DFT results

According to r2SCAN+rVV10, La2HfSe5 (space group Pnma) has a bulk modulus B_0 of 75 GPa. At the LDA level, MgTa2N3 (space group P6_3/mcm) shows a modulus of elasticity in shear of 227 GPa and an E of 547 GPa. According to r2SCAN0, SrSnF6 (space group Fm-3m) has a mean atomic volume of 20.6 Å^3/atom. According to r2SCAN+rVV10, the (02-21) surface of Cu4HfTe4 (space group R3m) has a surface energy σ of 0.63 J/m². According to r2SCAN+U, the TiV2O4 (100) surface (space group Fd-3m) (on: cation) has a NH3 adsorption energy at a metal or metalloid cation site of -1.18 eV. At the HSE06 level, LiSr12Cu11Sc12Se36 (space group Imm2) shows a computed E_g of 1.59 eV. According to r2SCAN, Ni3(AsO4)2 (space group Cmce) (remark: the magnetic order is undecided) has a net magnetization of 0.15 μ_B/atom. According to r2SCAN+U, CoAs2O6 (space group P-31m) has a net magnetization of 0.00 μ_B/atom. At the HSE06 level, AcAgOSe (space group P4/nmm) shows a mean atomic volume of 21.4 Å^3/atom. According to derived from HSE06, and from the study of doping limits (r2SCAN, against HSE06's band edges), zircon TbVO4 has a doping-limit window width of 4.58 eV. Measurements on TbMgCo4 (F-43m) find a net moment of 0.467 μB/atom (nearly saturated at 9 T, at 10 K, by magnetometry, on a polycrystal). According to r2SCAN, TbMgCo4 (space group F-43m) (remark: 4f moments left out) has a net magnetization of 0.93 μ_B/atom. According to r2SCAN, CaRhAgH6 (space group F-43m) has an ionisation energy of a hydrogen-like donor of 92.44 meV, a hydrogenic donor radius of 7.5 angstrom and a static relative permittivity ε_r screening a point charge of 10.7.